DFT results

According to HSE06, Ti3Ni4 (I4/mmm) has a calculated VBM–CBM gap of 0.00 eV.
According to HSE06, Ba3Hf2Se7 (I4/mmm) has a calculated VBM–CBM gap of 0.97 eV.
At the vdW-DF-C09 level, monoclinic Ti7Mn2 (C2/m) (biaxially strained by -1.6% in the (001) plane) shows a calculated VBM–CBM gap of 0.00 eV.
According to HSEsol, C15 LaNi2 (Fd-3m) has a calculated VBM–CBM gap of 0.00 eV. Experimentally, LaNi2 (phase not stated) has a band gap of 0 eV (a metal, no gap).
According to vdW-DF2, CoGaGe (P4/nmm) has a calculated VBM–CBM gap of 0.00 eV.
At the r2SCAN level, rhombohedral VGaSe2 (R-3m) shows a calculated VBM–CBM gap of 0.00 eV.
At the B3PW91 level, orthorhombic CaSnSb2O8 (Cmmm) shows a calculated VBM–CBM gap of 2.71 eV.
At the PBEsol level, tetragonal Tl2CoSnTe4 (I-42m) shows a calculated VBM–CBM gap of 0.00 eV.
At the HSE12 level, tetragonal Y2HgAl (P4/mmm) (fixed Y2ZnAl cell) shows a calculated VBM–CBM gap of 0.00 eV.
At the LDA level, NaCl-type plutonium monoantimonide (biaxially strained by +1.5% in the (001) plane) shows a calculated VBM–CBM gap of 0.00 eV.
At the HSE06 level, rhombohedral La3SO3 (R-3) shows a calculated VBM–CBM gap of 0.91 eV.
At the HSE06 level, tetragonal RhPdIn2 (P4/mmm) (initially P4/mmm, polymorph 2) shows a calculated VBM–CBM gap of 0.00 eV.
At the r2SCAN level, hexagonal SnSSe (P63mc) (biaxially strained by +1% in the (0001) plane) shows a calculated VBM–CBM gap of 1.08 eV. Experiment gives SnSSe (alloy, P-3m1) a band gap of 1.59 eV (nanostructure, diffuse reflectance).
At the HSE06+D3 level, monoclinic Hf2PtSe3Te3 (Cm) (uniaxially strained by +1.6% along [100]) shows a calculated VBM–CBM gap of 0.78 eV.
According to LDA, MgTiO3 (P4mm) (on the lattice of MgHfO3) has a calculated VBM–CBM gap of 2.25 eV. In experiments on unstrained MgTiO3 (R-3), the band gap is 3.7 eV (298 K).
According to HSEsol, cubic YOH (F-43m) (fixed LaOH cell) has a calculated VBM–CBM gap of 4.48 eV. Measurements on YOH (fcc) find an optical gap of 3.6 eV (film, direct allowed transitions, approximate value).